Computed values

alpha-Ti, pressure: 4.5 GPa / DFT-PBEsol / density of states within about 0.2 eV of the Fermi level 1.026 states/eV per atom / Drude plasma energy (mean over directions) 4.067 eV / Drude plasma energy (in the basal plane) 4.024 eV / Drude plasma energy (along c) 4.153 eV / resistivity times mean free path, ρλ (mean over directions) 11.05 10⁻¹⁶ Ω m² / resistivity times mean free path, ρλ (in the basal plane) 12.11 10⁻¹⁶ Ω m² [measured: Ti (P63/mmc) at ambient pressure: plasma energy 2.52 eV (Drude fit by eye to infrared optical constants)]
B2 ZrRu, (001)-plane biaxial strain: +3%, cell clamped out of plane / DFT-PBE / resistivity times mean free path, ρλ (along c) 19.02 10⁻¹⁶ Ω m² / energy relative to the unstrained cell 38.92 meV/atom / mean in-plane stress, positive in tension 11.43 GPa
InAl2PAs2 (I-4m2) / PBEsol+D3(BJ) / hole mass (harmonic mean over directions) 0.215 m_e
LaCuO2 (C2/m) / DFT (LDA) / calculated band gap 2.38 eV
HfNbC2 (P-3m1) / DFT-PBEsol / resistivity at 300 K 69.6 μΩ cm
wurtzite BP / GW (G0W0 from PBE) / calculated band gap 1.65 eV [measured: BP (F-43m): band gap 2.1 eV]
sudburyite (PdSb) (P63/mmc) / DFT-PBEsol / elastic constant C13 90.97 GPa / elastic constant C33 187.8 GPa / elastic constant C44 45.01 GPa / Poisson's ratio (Hill average) 0.371 / longitudinal speed of sound in a polycrystal 4.230 km/s / transverse speed of sound in a polycrystal 1.916 km/s
In2AlAs3 (I-4m2) / DFT-PBEsol / volume 26.3 Å³/atom
MgHgSe2 (P3m1) / HSE06+D3(BJ) / calculated band gap 1.15 eV
Ba2ClF3 (Pn-3m) / PET-OMAD-S (machine-learned potential) / volume 23.4 Å³/atom
alpha-B / PW91 (remark: doubtful) / electron effective mass 0.81 m_e [measured: B (β-rhombohedral, R-3m): electron mass 4.5 m_e]
MoWN2 (P-6m2) / DFT-PBEsol / resistivity times mean free path, ρλ (in the basal plane) 6.039 10⁻¹⁶ Ω m² / resistivity times mean free path, ρλ (along c) 4.697 10⁻¹⁶ Ω m²